At the PBEsol level, TiTaSi2 [#123] shows a crystal density of 7.252 g/cm3, a ⟨d_NN⟩ of 2.532 Å, a lattice parameter along the a axis of 3.590 Å, a unit cell dimension c of 5.064 Å and a Si-site bond length averaged over the 6 nearest neighbours of 2.536 Å.
According to PBEsol, NbRuPtTi [P4mm] has a lowest q = 0 optical phonon frequency ν_opt (minus sign if imaginary) of 91.34 cm-1, a ρ_ph(300 K) in the ab plane of 24.32 μΩ-cm, a c-axis ρ_e-ph at room temperature of 51.71 μΩ-cm, an electron-phonon coupling strength λ of 0.396 and a 300 K electron mean free path of 10.82 nm.
At the PBEsol level, HfNbSi2 [#166] shows a density of electronic states g(E) within roughly 0.2 eV on either side of the Fermi level of 0.552 states/eV per atom, a Fermi-surface average of v_F of 4.027 10⁵ m/s, a VRH shear modulus G of 57.55 GPa, a VRH Young's modulus of 152.1 GPa, a stiffness matrix element C11 of 219.4 GPa and a stiffness matrix element C12 of 81.81 GPa.
According to PBEsol, InAlP2 [#156] (+1.6% biaxial strain in the (0001) plane) has a lattice parameter along the a axis of 4.063 Å, a unit cell dimension c of 6.533 Å, a crystal density of 3.622 g/cm3, a ⟨d_NN⟩ of 2.426 Å, a shortest In nearest-neighbour distance of 2.519 Å and a maximum first-shell In–neighbour separation r_max of 2.555 Å.
According to PET-MAD-S 1.6+D3(BJ) (machine-learned potential), zinc-blende gallium monoarsenide (+1.5% biaxial strain in the (001) plane) has a mean atomic volume of 23 Å^3/atom. As measured, unstrained GaAs (F-43m) has a volume of 22.59 Å³/atom (diffraction).
At the r2SCAN level, TaMoN2 [#187] (remark: without LO-TO splitting) shows a highest optical phonon frequency at Γ of 590 cm-1.
At the PBE level, AlB2-type VB2 [P6/mmm] shows a lowest q = 0 optical phonon frequency ν_opt (minus sign if imaginary) of 465.6 cm-1.
At the LDA level, dilithium cyanamide [#139] (+1.5% biaxial strain in the (001) plane) shows a mean atomic volume of 11 Å^3/atom. As measured, unstrained Li2CN2 (I4/mmm) has a volume of 11.78 Å³/atom (diffraction).
At the PBEsol level, strontium monosulfide [#225] (on the lattice of BaS) shows a theoretical energy band gap of 2.6 eV. Measurements on unstrained SrS (rock salt, Fm-3m) find a band gap of 4.3 eV (indirect).
At the r2SCAN level, SiSn [#187] shows a mean atomic volume of 27 Å^3/atom.
According to r2SCAN, O3-NaScO2 (-1% biaxial strain in the (0001) plane) has an effective mass of electrons of 1.12 m0.
According to PBEsol, RuNiSi2 [#123] has a lowest q = 0 optical phonon frequency ν_opt (minus sign if imaginary) of 127.6 cm-1.
At the PET-MAD-S 1.6 (machine-learned potential) level, Cu3AsS4 [#121] shows a stiffness matrix element C44 of 46.63 GPa, a polycrystalline Poisson's ratio ν (Hill average) of 0.320, a longitudinal sound speed in the polycrystalline material of 5.227 km s⁻¹, a speed of sound (shear waves, polycrystal) of 2.689 km s⁻¹ and a Debye temperature Θ_D from the average sound velocity of 341.1 K. Experimentally, Cu3AsS4 (phase not stated) has a longitudinal speed of sound of 5.5 km/s (298 K, ultrasound) and a transverse speed of sound of 3.3 km/s (298 K, ultrasound).
At the PBE level, TiCuAl2 [#123] (remark: without LO-TO splitting) shows a highest optical phonon frequency at Γ of 286 cm-1.
At the r2SCAN level, WMoC [#156] (on the lattice of HfMoC) shows a lowest q = 0 optical phonon frequency ν_opt (minus sign if imaginary) of 123.8 cm-1, a ρ_ph(300 K) in the ab plane of 33.84 μΩ-cm, a c-axis ρ_e-ph at room temperature of 22.86 μΩ-cm, an electron-phonon coupling strength λ of 0.905 and a 300 K electron mean free path of 2.940 nm.
According to r2SCAN, Sc2BC2 [#139] has a mean atomic volume of 12 Å^3/atom.
According to WC, rock-salt titanium(III) nitride [#225] has a density of electronic states g(E) within roughly 0.2 eV on either side of the Fermi level of 0.406 states/eV per atom and a Fermi-surface average of v_F of 7.241 10⁵ m/s.
According to PET-OMAD-S (machine-learned potential), half-Heusler ZrRuSb has a longitudinal sound speed in the polycrystalline material of 4.396 km s⁻¹, a speed of sound (shear waves, polycrystal) of 1.707 km s⁻¹ and a Debye temperature Θ_D from the average sound velocity of 210.6 K.
At the PBE+SOC level, LaAgSb2 [#129] (remark: doubtful) shows a density of electronic states g(E) within roughly 0.2 eV on either side of the Fermi level of 0.261 states/eV per atom.
According to PBEsol, RuAgPt2 [#156] has a density of electronic states g(E) within roughly 0.2 eV on either side of the Fermi level of 1.137 states/eV per atom, a Fermi-surface average of v_F of 3.245 10⁵ m/s, a direction-averaged Drude plasma frequency of 5.352 eV, an ab-plane unscreened plasma frequency of 5.874 eV, a c-axis Drude plasma frequency of 4.114 eV and a ρ × λ (directional average) of 7.487 10⁻¹⁶ Ω m².
According to WC, zinc-blende ZnS (at 3 GPa) has a mean atomic volume of 19 Å^3/atom. Experimentally, ZnS (F-43m) at ambient pressure has a volume of 19.84 Å³/atom (diffraction).
According to WC, O3-lithium cobaltate (-1% biaxial strain in the (10-10) plane) has a theoretical smallest direct gap of 0.935 eV.
At the PBEsol level, GaBAs2 [#160] (-1.5% biaxial strain in the (0001) plane) shows a Debye temperature Θ_D from the average sound velocity of 431.5 K.
According to RPBE, PbZnS2 [#115] has a ΔE_f of -0.5 eV/atom.